Calculated properties

With r2SCAN, we obtain for tetragonal Ca2ZnGa7 (P-4m2) an a-axis lattice constant of 4.250 angstrom and a lattice parameter c of 10.78 angstrom.
Calculations on the point defect Na_K in monoclinic K2P2O5F2 (C2/c) (1 out of 8) with r2SCAN (remark: doubtful: the cell isn't fully relaxed) yield a substitution energy E_sub of 0.41 eV.
With SevenNet-l3i5 (machine-learned potential), we obtain for C14 TiCr2 (P63/mmc) a V/N of 13.5 Å³/atom. As measured, it has a volume of 14.05 Å³/atom (diffraction).
Calculations on tetragonal SrCo2Sb2(1 0 1) surface (I4/mmm) (d_slab = 12.0 Å) with r2SCAN yield a WF of 4.70 eV.